Calculated properties

[BEEF-vdW] huntite-type gadolinium ferroborate: elastic stiffness coefficient c33 = 181 GPa, elastic stiffness coefficient c44 = 39.8 GPa, elastic stiffness coefficient c66 = 58.7 GPa
[rev-vdW-DF2] Fe₃Al (triiron aluminide) (space group Fm3̄m, cubic): net spin moment = 1.47 Bohr magnetons per atom [experimental value: saturation moment per atom = 1.3 μB]
[PET-OMat, Reuss's bound at 300 K, on a structure that the potential relaxed and DFT didn't] monoclinic cerous phosphate: bulk modulus K = 94 GPa [experimental value: bulk modulus = 121 GPa (polycrystal)]
[r2SCAN+D3] Be2SiO4 (space group R-3): formation energy = -3.03 eV/atom [experimental value: formation enthalpy = -2145.6 kJ/mol, or -3.1768 eV/atom (298 K)]
[GGA-PBEsol] FeSi₂ (iron disilicide) (space group Cmce, orthorhombic): length of lattice vector a = 9.783 Å, lattice constant b = 7.708 Å, unit-cell edge length c = 7.745 Å [experimental value: a = 9.877, b = 7.8, c = 7.832 Å (300 K, neutron powder diffraction, on the paper's own axes)]
[r2SCAN0] chalcopyrite silver indium ditelluride: calculated smallest direct band-gap energy E_g,dir = 1.89 eV [experimental value: smallest direct gap = 1.12 eV (300 K, absorption)]
[PBE+D3] perovskite YFO: electronic dielectric constant = 12.2
[r2SCAN+D4] ferberite (FeWO4) (space group P2/c): length of lattice vector a = 4.668 Å, lattice constant b = 5.709 Å, unit-cell edge length c = 4.950 Å, interaxial angle β = 89.17 deg [experimental value: a = 4.742, b = 5.722, c = 4.971 Å (synchrotron powder XRD, on the paper's own axes)]
[DFT-LDA] Yb (ytterbium) (space group Fm3̄m, cubic): length of lattice vector a = 4.915 Å [experimental value: a = 5.46 Å (fcc, 298 K)]
[r2SCAN0] Nd₂Ti₂O₇ (neodymium dititanate) (space group P2₁, monoclinic) (remark: 4f levels left out): calculated smallest direct band-gap energy E_g,dir = 5.68 eV
[GGA-PBE] olivine dimagnesium silicate: length of lattice vector a = 10.326 Å, lattice constant b = 6.049 Å, unit-cell edge length c = 4.801 Å [experimental value: a = 10.207, b = 5.984, c = 4.754 Å (diffraction, on the paper's own axes)]
[GGA-PBE] Cs₂ZnGe₃S₈ (space group P2₁/c, monoclinic): formation energy = -0.74 eV/atom
[MS2] ErPt₂ Laves phase: formation energy = -1.12 eV/atom [experimental value: formation enthalpy = -323.3 kJ/mol, or -1.117 eV/atom (powder, direct synthesis calorimetry)]
[optB88-vdW] Ga4SnSe7 (space group Pc): calculated electronic band gap = 1.55 eV [experimental value: band gap = 2.55 eV (monoclinic, single crystal)]
[revPBE+D3] wurtzite BeO (space group P63mc): bulk modulus K = 218 GPa [experimental value: bulk modulus = 224 GPa (wurtzite)]
[vdW-DF3-opt2] rock-salt yttrium monoantimonide (space group Fm3̄m, cubic): elastic stiffness coefficient c33 = 167 GPa, elastic stiffness coefficient c44 = 24.6 GPa, elastic stiffness coefficient c66 = 24.6 GPa
[HSEsol] rock-salt titanium(III) nitride: Debye characteristic temperature = 988 K [experimental value: Debye temperature = 636 K (rock-salt (B1))]
[GGA-PBEsol] C15 Laves phase CeIr₂: net spin moment = 0.00 Bohr magnetons per atom
[BEEF-vdW] AlTi₄N₃ (space group P6₃/mmc, hexagonal) (remark: without LO-TO splitting): top zone-centre optical mode = 591 cm^-1 [experimental value: highest zone-centre phonon = 596 cm⁻¹ (highest Raman-active mode, E1g, Raman spectroscopy)]
[r2SCAN+rVV10] K₂FeGe₃Se₈ (space group P2₁, monoclinic): volume = 28.2 A^3/atom [experimental value: volume = 28.22 Å³/atom (153 K, diffraction)]
[BEEF-vdW] T′-Nd2CuO4 (space group I4/mmm): formation energy = -2.59 eV/atom
[BLYP] Ca₁₂Al₁₄O₃₃ (dodecacalcium hepta-aluminate) (space group I4̄, tetragonal): highest Γ-point phonon frequency including LO-TO splitting = 883 cm^-1
[revPBE+D3] CoGa₂O₄ (cobalt gallate) (space group Imma, orthorhombic) (remark: D3 may have made this false): length of lattice vector a = 5.765 Å, lattice constant b = 5.985 Å, unit-cell edge length c = 8.460 Å
[LAK] hexagonal close-packed technetium: length of lattice vector a = 2.767 Å, unit-cell edge length c = 4.440 Å [experimental value: a = 2.738, c = 4.394 Å (hP2, 298 K)]
[r2SCAN0] Ba3Bi2TeO9 (space group P-3c1), on the r2SCAN structure: calculated smallest direct band-gap energy E_g,dir = 4.21 eV
[PBE0] K₄Ge(P₂S₆)₂ (space group C2/c, monoclinic): formation energy = -0.75 eV/atom
[r2SCAN+D4] vacancy-ordered double perovskite dicesium tin hexaiodide: highest Γ-point phonon frequency including LO-TO splitting = 175 cm^-1
[HSEsol] chalcopyrite ZnSnP2 (space group I-42d): length of lattice vector a = 5.618 Å, unit-cell edge length c = 11.243 Å [experimental value: a = 5.65, c = 11.3 Å (chalcopyrite, 298 K)]
[HSEsol] TiNiSb (space group F4̄3m, cubic): calculated electronic band gap = 0.00 eV
[MACE-MPA-0 (a learned potential that was trained on PBE), at its own relaxed structure and not DFT's] YGa₂ (space group P6/mmm, hexagonal): formation energy = -0.68 eV/atom [experimental value: formation enthalpy = -204.3 kJ/mol (powder, high-temperature direct synthesis calorimetry)]
[B3LYP, Reuss's bound, as under hydrostatic pressure] TbPO4 (space group I41/amd): bulk modulus K = 135 GPa
[GGA-PBE] defect chalcopyrite mercury selenogallate: volume = 27.1 A^3/atom